DFT results

According to PET-MAD-S 1.6 (machine-learned potential), BaMg5Al2 in Immm has an enthalpy of formation of -0.11 eV/atom.
At the PBEsol level, Sn2SiSe3S in Cm shows an enthalpy of formation of -0.40 eV/atom.
At the rVV10 level, Sc2Pd2Sn in P4/mbm (remark: doubtful: it includes the strain energy of another functional's geometry) shows an enthalpy of formation of -0.84 eV/atom.
According to HSE06, Cd₄HgTe₅ in Cm has an enthalpy of formation of -0.53 eV/atom.
According to PBEsol, Mo5B2P in I4/mcm has an enthalpy of formation of -0.49 eV/atom.
At the PBEsol level, In₃Ga₂As₄Sb in Cm shows an enthalpy of formation of -0.20 eV/atom.
According to PET-OMat-S (machine-learned potential), Na₄C₄PN₃ in Fmm2 has an enthalpy of formation of -0.02 eV/atom.
According to r²SCAN, FeSi₂ in P4/mmm has an enthalpy of formation of -0.21 eV/atom. As measured, it has a formation enthalpy of -77.8 kJ/mol (tetragonal).
According to OFR2, trigonal BaSi2 in P-3m1 (remark: doubtful: it includes the strain energy of another functional's geometry) has an enthalpy of formation of -0.43 eV/atom. In experiments on BaSi2 (Pnma), the formation enthalpy is -140 kJ/mol (powder, Knudsen effusion vapour pressures).
At the r²SCAN level, CdPtGe in Pnma shows an enthalpy of formation of -0.33 eV/atom.
At the r²SCAN level, a 2D slab of Ni₅GeS₂ in I4/mmm (1 layer) (remark: doubtful: it includes the strain energy of another functional's geometry) shows an enthalpy of formation of -0.37 eV/atom.
According to mBEEF, a sheet of Sn3Pt2S10 in C2/m (1 layer) (remark: doubtful: it includes the strain energy of another functional's geometry) has an enthalpy of formation of -0.43 eV/atom.
At the PET-OMat-S (machine-learned potential) level, Pt7SnSb2 in I4/mmm shows an enthalpy of formation of -0.31 eV/atom.
At the GAM level, Fe₅Ag₄Ni in Pmmm (remark: doubtful: it includes the strain energy of another functional's geometry) shows an enthalpy of formation of 0.44 eV/atom.
According to SevenNet-0 (machine-learned potential), ZrPdSn in P6₃/mmc has an enthalpy of formation of -0.73 eV/atom.
According to PBEsol, AgAlO₂ in I-42d has an enthalpy of formation of -1.92 eV/atom.
According to HSE06, SrCuNiP₂ in I-4m2 (remark: doubtful: it includes the strain energy of another functional's geometry) has an enthalpy of formation of -0.71 eV/atom.
According to MS-PBEl, B₇N₅P₂ in R3m (remark: doubtful: it includes the strain energy of another functional's geometry) has an enthalpy of formation of -0.51 eV/atom.
According to r²SCAN, HfZrCSb in P-3m1 has an enthalpy of formation of -0.90 eV/atom.
At the r²SCAN+D3(BJ)-ATM level, InAl₂BAs₄ in R3m (remark: doubtful: it includes the strain energy of another functional's geometry) shows an enthalpy of formation of -0.20 eV/atom.
According to r²SCAN+SOC, Ti₄SiBi₂ in I4/mcm (remark: doubtful: it includes the strain energy of another functional's geometry) has an enthalpy of formation of -0.49 eV/atom.
At the HSE06 level, Ti6CoGa2 in P-62m shows an enthalpy of formation of -0.32 eV/atom.
At the PET-MAD-S 1.6 (machine-learned potential) level, Cd₅SSe₃Te in R3m shows an enthalpy of formation of -0.72 eV/atom.
At the vdW-DF2 level, ZrSn₂S₂Se₄ in Cm (remark: doubtful: it includes the strain energy of another functional's geometry) shows an enthalpy of formation of -0.59 eV/atom.
According to MACE-MPA-0 (machine-learned potential), V₃TeSe₅ in Cm (remark: doubtful: it includes the strain energy of another functional's geometry) has an enthalpy of formation of -0.64 eV/atom.
At the rSCAN level, Al₂PBi in I-42d shows an enthalpy of formation of -0.33 eV/atom.
According to rev-vdW-DF2, a 2D slab of Sn₃Se₂S₄ in P-1 (1 layer) has an enthalpy of formation of -0.38 eV/atom.
At the LDA level, WRh in P4/mmm (remark: doubtful: it includes the strain energy of another functional's geometry) shows an enthalpy of formation of -0.18 eV/atom.
According to r²SCAN, CuHg2AlTe4 in Pmn21 has an enthalpy of formation of -0.30 eV/atom.
At the HSE06 level, Ba₂PbPdO₄ in I4/mmm (remark: doubtful: it includes the strain energy of another functional's geometry) shows an enthalpy of formation of -1.74 eV/atom.
At the optB86b-vdW level, a 2D slab of Bi₂PoSe₂ in R3m (1 layer) (remark: doubtful: it includes the strain energy of another functional's geometry) shows an enthalpy of formation of -0.24 eV/atom.
According to SCAN, Y₃IrCu₂Al₃ in P-62m (remark: doubtful: it includes the strain energy of another functional's geometry) has an enthalpy of formation of -0.71 eV/atom.